rhombohedral RuTiO₃ in R3̄m
functional: AM05+U+SOC
theoretical E_gap: 0.00 eV

WNiP in P-62m, -2.4% uniaxial strain along [0001]
functional: r²SCAN
mean strain normal to the load axis: 0.851 %

trigonal Pt₂HfSe₅Te in P3m1, -1.5% biaxial strain in the (0001) plane
functional: rVV10
electronic DOS in a window of about ±0.2 eV centered on the Fermi energy: 0.164 states/eV per atom
strain-induced change in total energy: 4.828 meV per atom
mean in-plane stress σ_∥ (positive = tensile): -2.084 GPa

cubic ZnRu₂W in Fm3̄m
functional: HSE06
theoretical E_gap: 0.00 eV

hcp aluminum, -0.8% uniaxial strain along [0001]
functional: LDA
remark: doubtful: the k-mesh, or the interpolation on it, may be too coarse
cell volume per atom: 15.8 A^3/atom
experiment: unstrained Al (Fm-3m): volume 16.60 Å³/atom (diffraction)

CuMnGaS3 in P1, spins parallel
functional: PBEsol
largest on-site spin moment: 4.131 μ_B

trigonal diiron silicide in P3̄m1, +0.5% biaxial strain in the (0001) plane
functional: PBEsol
ε_⊥ (normal to the (0001) plane): -0.303 %

rhombohedral VTi₂ScO₆ in R3, R3 order with 88% unlike pairs
functional: PBEsol
total magnetic moment per atom: 0.19 μ_B/atom

tetragonal SiH₈ in I4̄m2, at 2 GPa
functional: vdW-DF-C09
m_h* (harmonic average over directions): 1.518 m₀

rhombohedral Al₃In₄As₄P₃ in R3m, at 6 GPa
functional: TASK
theoretical E_gap: 1.52 eV

Ba2Fe2O5 in P4/mmm, spins 90° spiral
functional: PBEsol
total magnetic moment per atom: 0.00 μ_B/atom

trigonal V₂MgSr₃O₉ in P3̄m1
functional: PBE+U
total magnetic moment per atom: 0.00 μ_B/atom

rhombohedral In₄CdP₄S in R3m, +2% biaxial strain in the (0001) plane
functional: r²SCAN
m_h* (harmonic average over directions): 0.247 m₀
strain-induced change in total energy: 8.343 meV per atom
mean in-plane stress σ_∥ (positive = tensile): 2.601 GPa

LiZnAs in P63mc
functional: RPA@r2SCAN
remark: doubtful: it includes the strain energy of another functional's geometry
E_f: -0.59 eV per atom

trigonal PtSnZrS₆ in P3m1
functional: LAK
m_h* (harmonic average over directions): 1.434 m₀

orthorhombic chromia in Immm, spins 120° spiral
functional: HISS
total magnetic moment per atom: 0.00 μ_B/atom